DFT results

Ga7AlTe2Se6 (#156) by r2SCAN+D3(BJ) -> CBM effective mass 0.43 m0
Rh4Co5Ni (#187), +2% uniaxial strain along [11-20] by PBEsol -> volume 12.0 Å³ per atom
TaMnIr2 (#47), +0.75% biaxial strain in the (001) plane by r²SCAN (remark: not the ground state) -> density of states within about 0.4 eV of the Fermi energy 0.595 states/eV per atom, near-E_F spin polarization 0.47 %, max. atomic spin moment m_s 3.174 Bohr magnetons
Sc5SnS4 (#87) by PET-OMat-S (machine-learned potential) -> elastic constant C44 30.89 GPa, isotropic Poisson ratio (VRH) 0.277, polycrystalline longitudinal sound velocity 6.084 km/s, v_t (polycrystal) 3.377 km/s, elastic Debye temperature θ_D 416.6 K
Ni2FeTaO6 (#146) by PBEsol+SOC -> max. atomic spin moment m_s 3.845 Bohr magnetons, maximum absolute m_orb over all atomic sites 0.147 Bohr magnetons
MnRhCoGe (#216), +2% uniaxial strain along [111], other dimensions held by HSE06 -> density of states within about 0.2 eV of the Fermi energy 0.262 states/eV per atom, near-E_F spin polarization 36.42 %, max. atomic spin moment m_s 3.892 Bohr magnetons
SmRuGe (#129), on the lattice of SmFeGe by r²SCAN -> magnetization M 2.05 μB/atom
Ti6Bi2P (#189) by LDA (remark: doubtful: it includes the strain energy of another functional's geometry) -> enthalpy of formation -0.58 eV atom⁻¹
Co6CuAg (#25), at 5 GPa by r²SCAN -> magnetization M 1.41 μB/atom
SrSc2HfO6 (#148) by PBEsol -> enthalpy of formation -3.43 eV atom⁻¹
Ge2SeTe (Cm), +1.5% biaxial strain in the (001) plane by HSE06 -> d_max from Se to its first coordination shell 3.251 Å, strain component in the direction normal to (001) -1.150 %
InGaAl5P7 (#160) by HSE06 -> volume 21.2 Å³ per atom
NbZn2Co (#123) by PBEsol -> D_calc 8.614 g/cm3, mean nearest-neighbour distance 2.550 Å, cell length a 3.607 Å, lattice constant c 4.188 Å, mean bond length between the Zn site and its 12 nearest neighbours 2.692 Å
MoNi3 (Pmmn), +2.4% biaxial strain in the (001) plane by HSEsol -> density of states within about 0.2 eV of the Fermi energy 0.449 states/eV per atom, energy relative to the unstrained structure 17.76 meV/atom, mean in-plane stress σ_∥ (positive = tensile) 10.52 GPa
stillwellite-type CaBPO5 by r²SCAN -> volume 10.7 Å³ per atom; vs expt.: volume 10.65 Å³/atom (diffraction)
hexagonal ZnTiO3 by WC -> calculated E_gap 3.05 eV; vs expt.: band gap 3.1 eV
MnO (P63mc), on the lattice of CdO by HSE06 -> calculated E_gap 0.69 eV; vs expt.: unstrained MnO (Fm-3m): band gap 3.6 eV (298 K)
Mg2Zn2SSe3 (R3m), on the lattice of Cd2Zn2SSe3 by optB88-vdW -> CBM effective mass 0.15 m0
SnSi5 (#156) by r²SCAN -> enthalpy of formation 0.13 eV atom⁻¹
VCo4Ga3 (I4/mmm) by PET-OMat-S (machine-learned potential) -> volume 12.0 Å³ per atom
Gd2Ni8GaGe (#71) by r²SCAN -> volume 13.9 Å³ per atom
AgAu (Pmma) by LDA -> R at 589 nm 79.34 %, RI at 589 nm 0.765, optical extinction coefficient at a wavelength of 589 nm 3.421, RI at 193 nm 1.108, optical extinction coefficient at a wavelength of 193 nm 1.304
Li2CaMgI6 (#146) by PBEsol -> volume 32.3 Å³ per atom
HgMgSeTe (P-4m2) by r²SCAN -> D_calc 5.769 g/cm3, mean nearest-neighbour distance 2.690 Å, cell length a 4.484 Å, lattice constant c 12.35 Å, mean bond length between the Mg site and its 4 nearest neighbours 2.684 Å